Simulation summary

formula	space group	case	observed	method	remark	result
corundum (Al2O3)	-	Au-for-Al substitution (Au(Al)), substituted fraction x = 1/16	-	DFT-LDA	doubtful: it includes the strain energy of another functional's geometry	energy of substitution 10.81 eV
NaHSe	Ama2	P substituting for Se, 1 in 16	-	DFT (PBEsol)	doubtful	calculated largest E_g near the Fermi energy 1.488 eV
VMn3Te8	-	Ga-for-Mn substitution (Ga(Mn)) in a sheet, substituted fraction x = 1/9	-	DFT (r2SCAN)	-	lattice parameter a 7.620 angstrom; separation of the outermost nuclei along the surface normal 3.249 angstrom; average distance from the dopant site to its 6 nearest neighbors 2.817 angstrom; areal strain based on area per atom -0.089 %
ordered Cd0.25Zn0.75Se	Cm	neutral Zn antisite on the Cd site (Zn(Cd)), cell size N_atoms = 32	Cd0.25Zn0.75Se (alloy, F-43m): band gap = 2.46 eV (film, 15 K, photoluminescence)	DFT (PBEsol)	-	calculated largest E_g near the Fermi energy 0.964 eV; calculated HOMO-LUMO energy gap ΔE_HL 0.964 eV
NbFe4Pd	F-43m	neutral Fe antisite on the Pd site (Fe(Pd)), cell size N_atoms = 24	-	HISS	-	density of states N(E) averaged over approximately E_F ± 0.4 eV 0.513 states/eV per atom; spin polarization near the Fermi level -26.84 %; total spin moment m_s of the cell 42.33 μB; largest on-site spin moment 3.505 μB
Al2S2Se	I4_1md	-	-	DFT (r2SCAN)	-	B_0 33 GPa
Hf2MnRh	Fm-3m	(110) slab, 4.5 Å thick film	-	PBEsol+DMFT	-	largest screened d-shell local moment in the paramagnetic phase 1.704 μB; max. instantaneous d moment 2.515 μB; mass enhancement m*/m 2.401
AgSbS	Pnma	-	-	hybrid DFT (HSE06)	-	calculated direct band gap 0.925 eV